When orthorhombic RuAg [Cmmm] (under 6 GPa) is calculated with PBEsol, the lattice constant a is 2.738 angstrom, the lattice parameter b is 4.518 angstrom, the cell parameter along the c axis is 4.747 angstrom, the ρ_calc is 11.81 g/cm³, the mean nearest-neighbor separation is 2.642 angstrom and the shortest Ru–X distance (X in the first shell) is 2.642 angstrom.
When tetragonal niobium oxide trichloride [P42/mnm] (under 1.5 GPa) is calculated with rev-vdW-DF2, the electron band mass is 1.05 mₑ.
We ran PBEsol on monoclinic Nb6C5 ((010) in-plane biaxial strain of +3%) and found that its cell volume per atom is 12.4 Å3/atom. When unstrained Nb6C5 (C2/m) is measured, the volume is 12.00 Å³/atom (diffraction).
When Au5Sb [R32] is calculated with PET-OMAD-S (machine-learned potential), the cell volume per atom is 18.1 Å3/atom.
When a 2D slab of GeSSe is calculated with HSE06, the ionisation energy is 6.08 eV.
When tetragonal Sr2ZnN2 [I4/mmm] ((100) in-plane biaxial strain of +2%) is calculated with PBEsol (remark: doubtful), the mean clamped-ion dielectric constant is 6.412 and the orientationally averaged refractive index in the long-wavelength limit is 2.532.
We ran PBE on a 2D slab of HgPSeS2 (same cell size and shape as HgSbSeS2) and found that its ionisation energy is 6.11 eV.
We ran PBE on tetragonal Sc2PbZrO6 [P4/mmm] and found that its formation energy from the elements is -2.50 eV atom⁻¹.